Computed values

monoclinic ruthenium tetroxide (space group C2/c, no. 15), pressurized to 1.5 GPa
functional: LDA
calculated energy band gap: 2.19 eV

AgAu2TeSe3I (space group Cm), +3% uniaxial strain along [001]
functional: r2SCAN
ΔE vs. the undeformed cell: 0.509 meV/atom
uniaxial stress (+ tensile, − compressive): 0.211 GPa

orthorhombic germanium dioxide (space group Ima2, no. 46), -2% strain applied along the [100] axis
functional: r2SCAN
wavenumber of the lowest-lying optical phonon at the Brillouin zone centre (negative if imaginary): 72.62 cm^-1
mean clamped-ion dielectric constant: 2.289
static refractive index n(0) averaged over directions: 1.513
measured: unstrained GeO2 (P42/mnm): electronic permittivity 4.4 (along c); unstrained GeO2 (quartz, P3121): refractive index 1.735

ZnCd2Al3Bi3Te3 (space group Cm)
functional: PBEsol
volume per atom: 31.9 Å3/atom